DFT results

* MgHfRuRh in F-43m: r2SCAN atomic volume 15.8 Å³ per atom
* Y2CuAl3 in Cm: MACE-MPA-0 (machine-learned potential) atomic volume 20.4 Å³ per atom
* ordered In0.5Ga0.5Sb in P3m1: PET-MAD-S 1.6 (machine-learned potential) atomic volume 32.0 Å³ per atom
* Hg2ZnSe3 in P3m1: Stillinger-Weber (force field) atomic volume 26.2 Å³ per atom
* dibarium silicate (Ba2SiO4) in I4/mmm: r2SCAN+D3(BJ) atomic volume 13.8 Å³ per atom [expt.: Ba2SiO4 (Pnma): volume 15.84 Å³/atom (diffraction)]
* BaSnZnSb2 in Cmc21, at 2 GPa: PBEsol atomic volume 28.4 Å³ per atom
* ordered Ga0.5Al0.5BSb2 in Pmm2: optPBE-vdW atomic volume 24.3 Å³ per atom
* HfTe4 in P4/mcc: LDA atomic volume 29.3 Å³ per atom
* Sn3GeS2Se6 in P3m1, -1.6% biaxial strain in the (0001) plane: rVV10 atomic volume 25.0 Å³ per atom
* BAl3N2P2 in P3m1: r2SCAN+SOC atomic volume 14.2 Å³ per atom
* ordered AlAs0.5Sb0.5 in P-4m2, uniaxially strained by -1.5% along [110]: PET-MAD-S 1.6 (machine-learned potential) atomic volume 26.0 Å³ per atom
* wurtz-stannite Cu2CdSiS4: PBEsol atomic volume 18.7 Å³ per atom [expt.: volume 19.24 Å³/atom (diffraction)]
* ordered Cs0.5Rb0.25K0.25H in Cmmm: PBEsol atomic volume 27.8 Å³ per atom
* LaPdTe in P-6m2: HSE06 atomic volume 25.3 Å³ per atom
* Zr2Sn in I4/mcm: PBEsol atomic volume 22.2 Å³ per atom
* AlSc2In in Pmmm: WC atomic volume 20.2 Å³ per atom
* Ti2MnRu in Fm-3m: r2SCAN (remark: doubtful) atomic volume 14.0 Å³ per atom
* Sr3VPO8 in R3m, at 5 GPa: r2SCAN atomic volume 12.8 Å³ per atom
* GaB2P3 in P3m1: vdW-DF3-opt2 atomic volume 14.4 Å³ per atom
* CaNiSi2 in C2/m: MACE-MPA-0 (machine-learned potential) atomic volume 17.3 Å³ per atom
* Ga2S2Te in I41md, uniaxially strained by +3% along [100]: PET-OMAD-S (machine-learned potential) atomic volume 25.5 Å³ per atom
* Ba3In2As3P in C2, at 1 GPa: PET-OMat-S (machine-learned potential) atomic volume 31.9 Å³ per atom
* BaRh2In in R-3m: HSE06 atomic volume 25.8 Å³ per atom
* beta-trisilicon tetranitride in P63/m, uniaxially strained by -2.25% along [11-20]: MS1 atomic volume 10.3 Å³ per atom [expt.: unstrained Si3N4 (P63/m): volume 10.39 Å³/atom (200 K, diffraction)]
* ordered SrSi1.5Ge0.5 in Pmm2: PET-OMat-S (machine-learned potential) atomic volume 24.1 Å³ per atom
* elemental tin (Sn) in Cmcm: GFN1-xTB (tight binding) atomic volume 37.2 Å³ per atom [expt.: Sn (I41/amd): volume 27.06 Å³/atom (298 K, diffraction)]
* VIrCo in P63/mmc, +1.5% (0001) biaxial strain: PBEsol atomic volume 12.4 Å³ per atom
* BaRu2GeAs in I4mm: r2SCAN+SOC atomic volume 21.2 Å³ per atom
* ordered Al0.25Ga0.75P0.5As0.5 in P3m1, at 4 GPa: r2SCAN atomic volume 20.6 Å³ per atom
* La4Hg3Zn in P4/mmm, at 8 GPa: r2SCAN atomic volume 25.5 Å³ per atom
* FrKCl2 in R-3m: r2SCAN atomic volume 37.9 Å³ per atom
* Fr2ZnTe2 in Ibam: PET-MAD-S 1.6 (machine-learned potential) atomic volume 45.3 Å³ per atom